Calculated properties

Task: estimate the r2SCAN meta-GGA result for Nb$_{2}$Cr$_{3}$Si (P6$_{3}$/mmc).
Answer: lattice constant a 4.831 Å and lattice constant c 8.123 Å

Task: estimate the mBEEF result for a neutral Ti-on-Al antisite in TiAl2 (I4/mmm) (27-atom cell).
Answer: density of states within about 0.4 eV of the Fermi level 0.579 states/eV per atom

Task: estimate the r2SCAN-L result for Zr at the Hf position in rock-salt hafnium nitride (Fm$\bar{3}$m) (1 in every 27 substituted).
Answer: density of states within about 0.4 eV of the Fermi level 0.293 states/eV per atom

Q: What does HSE06 hybrid DFT give for perovskite barium hafnium sulfide(001) (13.8-Å-thick slab)?
A: The electron affinity is 4.38 eV.

Task: estimate the HSE06 hybrid DFT result for Sc$_{4}$PtNi$_{3}$(11$\bar{2}$0) (R$\bar{3}$m) (6.7-Å-thick slab).
Answer: calculated band gap 0.00 eV

Task: estimate the HSE06 hybrid DFT result for RuGa2 (Fddd).
Answer: density 9.527 g/cm³, mean distance to the nearest neighbour 2.556 Å, lattice constant a 4.727 Å, lattice constant b 8.173 Å, lattice constant c 8.682 Å and mean distance from Ga to its 10 nearest neighbours 2.663 Å
Experimentally, RuGa2 (Fddd) has a = 8.19, c = 8.712 Å (orthorhombic TiSi2 type, ceramic, powder XRD, on the paper's own axes).

Task: estimate the HSE06 hybrid DFT result for a neutral Si vacancy defect in V$_{5}$RhSi$_{2}$ (P$\bar{4}$m2) (32-atom supercell, referenced to the pure elements) (remark: doubtful: it includes the strain energy of another functional's geometry).
Answer: formation energy 4.62 eV

Task: estimate the HSE06 hybrid DFT result for SrRuIrGa$_{2}$(100) (I$\bar{4}$m2) (12.7-Å-thick slab) (remark: doubtful: it includes the strain energy of another functional's geometry).
Answer: surface energy 1.49 J/m²

Q: What does DFT-LDA give for Al at the Cd position (site 2 of 3) in Cd$_{3}$ZnSe$_{2}$Te$_{2}$ (Pm) (1 in every 12 substituted) (remark: doubtful: it includes the strain energy of another functional's geometry)?
A: The substitution energy is 0.54 eV.

Q: What does OFR2 give for calcium pyrotantalate (Fd$\bar{3}$m)?
A: The calculated widest gap near the Fermi level is 2.427 eV and the calculated gap between filled and empty levels is 2.427 eV.

Task: estimate the GGA-PBEsol result for Ba$_{2}$ZnBi$_{2}$ (Ibam).
Answer: volume 36.4 Å³ per atom
In experiments on it, the volume is 36.96 Å³/atom (200 K, diffraction).

Q: What does r2SCAN+SOC give for Ir$_{3}$Ge(101) (I4/mcm) (8.8-Å-thick slab) (remark: doubtful: it includes the strain energy of another functional's geometry)?
A: The surface energy is 2.04 J/m².

Task: estimate the GGA-PBEsol result for Ga substituting for Sn (site 2 of 2) in MgSn4Se5 (C2/m) (1 in 12).
Answer: density of states within about 0.4 eV of the Fermi level 0.219 states/eV per atom

Task: estimate the MS-B86bl result for Nb$_{3}$Ru(001) (Cmcm) (6.8-Å-thick slab).
Answer: density of states within about 0.2 eV of the Fermi level 0.975 states/eV per atom

Task: estimate the r2SCAN meta-GGA result for YFe$_{4}$As$_{2}$ (P4$_{2}$/mnm) (remark: doubtful).
Answer: volume 15.2 Å³ per atom

Task: estimate the rMS-RPBEl result for MgCd$_{3}$HgTe$_{5}$(010) (Cm) (4.6-Å-thick slab).
Answer: ionization energy 5.34 eV